Calculated properties

When CsCl-type cesium auride is calculated with DFT-PBE, the a is 4.369 Å, the mass per unit volume is 6.568 g cm⁻³ and the nearest-neighbor distance averaged over all atoms is 3.784 Å. In experiments on it, a = 4.262 Å (diffraction) and the density is 7.065 g/cm³ (CsCl type).

When monoclinic LaAgSTe (P21/c) is calculated with WC, the effective mass of electrons is 0.36 mₑ.

When rhombohedral HfZrCSe (R3m) is calculated with DFT-PBEsol, the a is 3.434 Å, the lattice constant c is 18.70 Å, the mass per unit volume is 9.406 g cm⁻³, the nearest-neighbor distance averaged over all atoms is 2.410 Å, the minimum distance from Se to its nearest neighbors is 2.764 Å and the first-shell Se bond distance (max.) is 2.801 Å.

We ran DFT-PBEsol on trigonal GeTiO4 (P-3m1) and found that its a is 5.771 Å, its lattice constant c is 19.05 Å, its mass per unit volume is 2.230 g cm⁻³ and its nearest-neighbor distance averaged over all atoms is 1.764 Å.

When rhombohedral Ru5Ir (R32) (uniaxial [11-20] strain of -3%) is calculated with rSCAN, the DOS within ~0.2 eV of E_F is 0.816 states/eV per atom.

We ran DFT (LDA) on trigonal ordered Ge0.75Si0.25 (P3m1) (uniaxial [0001] strain of -0.5%) and found that its mean atomic volume is 21.1 Å³ per atom.

When monoclinic zirconia is calculated with r2SCAN+rVV10, the calculated minimum direct band gap is 4.148 eV. In the lab, it shows a smallest direct gap of 5.3 eV (monoclinic, electron energy loss spectroscopy).

We ran HSE06@PBE on InGa2AlO6 (Cm) and found that its calculated VBM–CBM gap is 4.04 eV.

When hexagonal ordered Pt2Ge0.5Si0.5 (P-6m2) is calculated with CHGNet 0.3.0 (machine-learned potential), the mean atomic volume is 15.6 Å³ per atom.

We ran RPBE on Fe3Ag2Co3Ga2 (P4mm) (on the lattice of Fe3Rh2Co3Ga2) and found that its DOS within ~0.2 eV of E_F is 0.637 states/eV per atom, its spin polarization near E_F is -49.16 % and its largest single-site spin moment (m_max) is 2.842 Bohr magnetons.

When tetragonal Sr2ScNbO6 (I4/m) is calculated with WC, the mean atomic volume is 13.0 Å³ per atom.

We ran DFT-PBE on wurtzite aluminum antimonide (+1.5% shear, axes [11-20] and [0001]) (remark: without LO-TO splitting) and found that its top zone-centre optical mode is 311 cm-1. As measured, unstrained AlSb (F-43m) has a highest zone-centre phonon of 319 cm⁻¹ (infrared reststrahlen reflectivity).

When trigonal strontium disilicide (SrSi2) (P-3m1) is calculated with DFT-PBE, the bulk modulus K is 55 GPa. In the lab, SrSi2 (SrSi2 type, P4332) shows a bulk modulus of 50.3 GPa.

When beta-silicon nitride is calculated with r2SCAN0, the calculated minimum direct band gap is 7.153 eV. Experiment gives Si3N4 (c (cubic), Fd-3m) a band gap of 4.8 eV.

We ran DFT-r2SCAN on beta-BaV2P4O14 and found that its largest single-site spin moment (m_max) is 1.850 Bohr magnetons.

We ran DFT-PBE on YB4 (P4/mbm) (remark: doubtful: it includes the strain energy of another functional's geometry) and found that its formation enthalpy is -0.61 eV per atom. Experiment gives YB4 (P4/mbm) a formation enthalpy of -261.7 kJ/mol (UB4 type, 298 K, reaction calorimetry with Pt).

We ran DFT-r2SCAN on orthorhombic lanthanum dititanate (La2Ti2O7) (Cmc21) (biaxially strained by +3% in the (001) plane, cell otherwise fixed) and found that its effective mass of electrons is 1.89 mₑ.

When rhombohedral Cs4InNbBr12 (R-3m) (uniaxial [11-20] strain of -0.8%) is calculated with DFT-PBE, the calculated minimum direct band gap is 0.569 eV.

We ran DFT-PBE on rhombohedral CuAgTa2O6 (R32) (remark: doubtful) and found that its hole eff. mass (directional harmonic avg.) is 4.271 mₑ.

We ran GW (G0W0@PBE) on TiOBr2 (P4/mmm) and found that its calculated minimum direct band gap is 2.201 eV.

We ran rev-vdW-DF2 on cubic BYNO (Ba2YNbO6) (Fm-3m) (-1% (111) biaxial strain) (remark: doubtful: the result may have an error that comes from the set-up or the analysis) and found that its effective mass of electrons is 0.64 mₑ.

When cubic Co3Fe (Pm-3m) is calculated with SevenNet-l3i5 (machine-learned potential), the bulk modulus K is 213 GPa.

When tetragonal TiSi2C3 (I-4m2) (-1% (001) biaxial strain) is calculated with DFT-PBE (remark: doubtful), the static dielectric constant ε_0 is 16.3.

When tetragonal RbH8GaN4 (P4/n) is calculated with SevenNet-l3i5+D3(BJ) (machine-learned potential) (remark: without LO-TO splitting), the top zone-centre optical mode is 3478 cm-1.

When tetragonal Zn3SeTe2 (I-4m2) is calculated with Stillinger-Weber (force field), the Voigt–Reuss–Hill shear modulus is 27.21 GPa, the VRH Young's modulus is 71.84 GPa, the elastic constant C11 is 108.8 GPa, the elastic constant C12 is 42.88 GPa, the elastic constant C13 is 51.54 GPa and the elastic constant C33 is 90.73 GPa.

We ran DFT (LDA) on tetragonal Ca2TiMnO6 (P4/mmm) (under 8 GPa) (remark: not the ground state) and found that its net magnetic moment μ is 0.30 μB/atom.

We ran SevenNet-l3i5 (machine-learned potential) on monoclinic ordered Mg0.2Hg0.6Zn0.2Te (Cm) and found that its Voigt–Reuss–Hill shear modulus is 13.29 GPa, its VRH Young's modulus is 35.48 GPa, its Poisson's ratio (Voigt–Reuss–Hill average) is 0.334, its v_L (polycrystal) is 2.907 km s⁻¹, its polycrystalline transverse sound velocity is 1.450 km s⁻¹ and its θ_D from the mean sound velocity is 148.2 K.

We ran DFT (LDA) on monoclinic VSn3S6Se2 (P2/m) (-0.8% (001) biaxial strain) and found that its DOS within ~0.4 eV of E_F is 0.357 states/eV per atom, its spin polarization near E_F is 40.37 % and its largest single-site spin moment (m_max) is 0.819 Bohr magnetons.

We ran DFT-PBE on orthorhombic Mg3CO (Cmme) (under 8 GPa) and found that its a is 7.141 Å, its lattice parameter b is 7.278 Å, its lattice constant c is 4.982 Å, its mass per unit volume is 2.589 g cm⁻³, its nearest-neighbor distance averaged over all atoms is 2.150 Å and its minimum distance from O to its nearest neighbors is 2.211 Å.

When YScGaN3 (P3m1) (-3.6% biaxial strain in the (0001) plane) is calculated with DFT-PBEsol (remark: without LO-TO splitting), the top zone-centre optical mode is 655 cm-1.

When orthorhombic AgNiAsO4 (Cmcm) is calculated with PBE+U, the formation enthalpy is -1.27 eV per atom.

When In3GaSe4 (P3m1) (-0.5% biaxial strain in the (0001) plane) is calculated with DFT (LDA), the calculated VBM–CBM gap is 0.19 eV.